Calculated properties

We ran HSE06 hybrid DFT on Ca2AuO2Br (space group R-3m) and found that its calculated band gap is 4.07 eV.
When WO2Cl2 (space group Pmc21) (-3% equibiaxial strain in (100), other strain components zero) is calculated with r2SCAN+rVV10, the calculated band gap is 1.87 eV. As measured, unstrained WO2Cl2 (Cc) has a band gap of 2.8 eV (UV-vis diffuse reflectance).
We ran AM05 on InLu2Ge (space group Amm2) and found that its calculated band gap is 0.00 eV.
When Zn6NbZrY4 (space group C2/m) is calculated with HSE06 hybrid DFT, the calculated band gap is 0.00 eV.
When chalcopyrite CuGaSe2 (space group I-42d) (+0.5% biaxial strain in the (100) plane) is calculated with HSE06 hybrid DFT, the calculated band gap is 1.34 eV. Measurements on unstrained CuGaSe2 (chalcopyrite, I-42d) find a band gap of 1.68 eV.
We ran DD-r2SCANH on VAg2PO6 (space group C2/m) ((010) in-plane biaxial strain of -1%) and found that its calculated band gap is 3.73 eV.
We ran HSE06@PBE on SrCP2 (space group R-3m) and found that its calculated band gap is 1.62 eV.
When Ga2CdO4 (space group Fd-3m) (at the lattice parameters of ZnGa2O4) is calculated with PBEsol+SOC, the calculated band gap is 2.30 eV. Measurements on unstrained Ga2CdO4 (Fd-3m) find a band gap of 3.5 eV (powder, diffuse reflectance).
We ran HSE06 hybrid DFT on Ni2Si (space group Pmmn) (on the lattice of Ni2Ge) and found that its calculated band gap is 0.00 eV. In experiments on unstrained Ni2Si (Pnma), the band gap is 0 eV (metallic, no gap).
When LuSc3N4 (space group P-43m) is calculated with HSE06 hybrid DFT, the calculated band gap is 3.46 eV.
When Ir3Rb2CsSe6 (space group Cm) is calculated with DD-r2SCANH, the calculated band gap is 2.02 eV.
When ordered In0.25Al0.75P0.75As0.25 (space group Pmm2) (at the lattice parameters of GaAl3P3As) is calculated with HSE06 hybrid DFT, the calculated band gap is 1.97 eV.
When InIr2Ti (space group P4/mmm) is calculated with TPSS, the calculated band gap is 0.00 eV.
When HfSiC2 (space group Pmc21) (-3.6% equibiaxial strain in (001), other strain components zero) is calculated with BLYP, the calculated band gap is 0.37 eV.
When ordered GeS0.5Se1.25Te0.25 (space group P3m1) is calculated with HSE06 hybrid DFT, the calculated band gap is 0.00 eV.
When Ba4Se3Te (space group I4/mmm) (+1% uniaxial strain along [110]) is calculated with HSE06 hybrid DFT, the calculated band gap is 2.63 eV.